crystal, symmetry, case, functional, remark, calculated band gap [eV], lab value
Cr, Im-3m, "(311) surface, 6.4 Å film", HSE06, -, 0.00, "bulk Cr (bcc, Im-3m): band gap 0 eV (a metal, no gap)"
KIBr2(11-20) surface, R-3m, 7.9 Å film, HSE06, -, 2.94, -
AuAgIn(001) surface, P4/nmm, 8.7 Å film, PBEsol, -, 0.00, -
AgCuGa4, P4/mmm, -, HSE06, -, 0.00, -
Ti3Ni5(110) surface, P4/mmm, 10.8 Å film, HSE06, -, 0.00, -
TaCo(010) surface, Cmcm, 12.4 Å film, HISS, -, 0.00, -
TiCu2, -, "(10-10) film, about 7 Å thick", HSE06, -, 0.00, -
Cu3Nb2O8, P-1, -, PBEsol+DMFT, not the ground state, 2.62, "Cu3Nb2O8 (P-1): band gap 2.5 eV (film, 145 nm, 295 K, UV-vis absorption edge)"
Mg2Cd3STe4(11-20) surface, R3m, 8.9 Å film, r2SCAN, -, 2.26, -
Ta2NbWIr, Fmm2, -, HSEsol+SOC, -, 0.00, -
Cu2I3(010) surface, Cc, 18.4 Å film, BEEF-vdW, -, 0.00, -
Ti2Ta2Zn(010) surface, Fmmm, 4.3 Å film, HSE06, -, 0.00, -
YNi2In, R-3m, -, PBEsol+DMFT, -, 0.00, -
Pb2SnS2Se, P-3m1, -, LDA, -, 0.00, -
Zr8Zn2CdInC4, Imm2, -, PBEsol, -, 0.00, -
Y3Pt2Ga4(110) surface, C2/m, 7.9 Å film, mTASK, -, 0.00, -
SnGeSTe, Pm, "sheet, 2 layers", HSE06, -, 0.49, -
Te3SeO8, Pm, -, HSE06+D3, -, 4.75, -
LaIrZn, -, "film, in (11-20) orientation,, about 11 Å thick", HSE03, -, 0.00, -
Mn3PtNi4, C2/m, -, PBEsol, -, 0.00, -
Ag5Al, -, "film, in (10-10) orientation,, about 9 Å thick ({11-20} on the underlying hexagonal axes), with Au for the outermost Ag", HSE03, -, 0.00, -
PdAu2Sn6(100) surface, C2/m, 20.2 Å film, HSE06, -, 0.00, -
MgCuAs, -, "film, in (11-20) orientation,, about 8 Å thick (on the ordered crystal's own axes)", PBEsol, -, 0.19, -
ZrSn3Se8, P2/m, -, HSE06+D3, -, 0.81, -
Mg4Ir2GeSi(11-20) surface, P-6m2, 6.3 Å film, HSE06, -, 0.00, -
SnSi3(100) surface, Pmmn, "6.0 Å film, hydrogen-capped", HSE06, -, 2.13, -
La2BiSbO8, C2, -, r2SCAN, -, 1.71, -
Sc2NO(001) surface, C2/c, 11.1 Å film, HISS, -, 0.00, -
Ga5PAs4(100) surface, I-4m2, 7.9 Å film, PBEsol, -, 0.93, "GaP0.2As0.8 (alloy, F-43m): band gap 1.67 eV (polycrystal, 1e+17 carriers per cm³, 300 K, direct, electroreflectance)"
tetragonal SrZrO3, I4/mcm, -, MS-B86bl, -, 3.92, -
GaF3, -, "(10-10) film, about 7 Å thick, with H for the outermost F", HSE06, -, 7.10, -
BaCaAu2(110) surface, P4/mmm, 5.3 Å film, r2SCAN, -, 0.00, -